At the PET-OMat-S (machine-learned potential) level, CaGa2 (space group P6/mmm) (remark: doubtful: it relaxed to a cell whose proportions differ from the given one's by over 8%) shows a formation energy of -0.48 eV per atom. In the lab, CaGa2 (P63/mmc) shows a formation enthalpy of -116 kJ/mol (give or take 0.05, at 298 K, by liquid-gallium solution calorimetry).
At the DFT (LDA) level, TiNiTl (space group P-62m) (remark: doubtful: it includes the strain energy of another functional's geometry) shows a formation energy of -0.10 eV per atom.
According to DFT-PBE, Pb3SeTe2 (space group C2/m) (ordered C2/m structure) (remark: doubtful: it includes the strain energy of another functional's geometry) has a formation energy of -0.44 eV per atom.
At the DFT-PBE level, SnGe2SiO8 (space group C2) (remark: doubtful: it includes the strain energy of another functional's geometry) shows a formation energy of -1.77 eV per atom.
According to DFT-PBE, Ti2V2Pt4B7 (space group I4/mmm) has a formation energy of -0.24 eV per atom.
At the PET-OMAD-S (machine-learned potential) level, KZn4As3 (space group P4/mmm) shows a formation energy of -0.26 eV per atom.
According to DFT-PBE, In2GaAlO6 (space group P-6m2) (remark: doubtful: it includes the strain energy of another functional's geometry) has a formation energy of -1.94 eV per atom.
According to DFT-PBE, Mn5Ni10In4Sb (space group R-3m) has a formation energy of -0.09 eV per atom.
At the DFT-PBE level, Sn2Si3O10 (space group C2) (remark: doubtful: it relaxed to a cell whose proportions differ from the given one's by over 8%) shows a formation energy of -2.17 eV per atom.
At the revTPSS level, NbW2Si6 (space group C222) (remark: doubtful: it includes the strain energy of another functional's geometry) shows a formation energy of -0.52 eV per atom.
According to DFT-PBE, α-germanium nitride has a formation energy of -0.03 eV per atom. In the lab, Ge3N4 (phase not stated) shows a formation enthalpy of -65.3 kJ/mol (298 K).
According to PET-OMat-S (machine-learned potential), In3NP2 (space group P3m1) has a formation energy of 0.00 eV per atom.
At the DFT-PBE level, Hg8S7Se (space group P3m1) (remark: doubtful: it includes the strain energy of another functional's geometry) shows a formation energy of -0.12 eV per atom.
At the DFT-PBEsol level, Sn2InTaO6 (space group P4/mmm) (remark: doubtful: it includes the strain energy of another functional's geometry) shows a formation energy of -1.81 eV per atom.
According to DFT-PBE, TaNbO5 (space group Cmcm) has a formation energy of -2.64 eV per atom.
At the DFT (LDA) level, Pd2AuLi (space group Fm-3m) shows a formation energy of -0.26 eV per atom.
According to DFT (LDA), In2GeSiO7 (space group Cm) (remark: doubtful: it includes the strain energy of another functional's geometry) has a formation energy of -2.28 eV per atom.
At the DFT-PBEsol level, Pb2SSe (space group P-4m2) shows a formation energy of -0.28 eV per atom.
According to DFT-PBE, magnesium tin nitride (space group R3m) has a formation energy of -0.21 eV per atom.
At the MACE-MPA-0 (machine-learned potential) level, Zn2SnGeO6 (space group R3) shows a formation energy of -1.65 eV per atom.
According to DFT-PBE, Cd3HgZn2Se6 (space group P3m1) has a formation energy of -0.56 eV per atom.
According to PBE+D3(BJ), VPtSe4 (space group P-3m1) has a formation energy of -0.48 eV per atom.
According to DFT-PBE, Hf3Nb3C5 (space group Cm) has a formation energy of -0.85 eV per atom.
According to DFT-PBE, VNbCo6 (space group P4/mmm) (remark: doubtful: it includes the strain energy of another functional's geometry) has a formation energy of -0.11 eV per atom.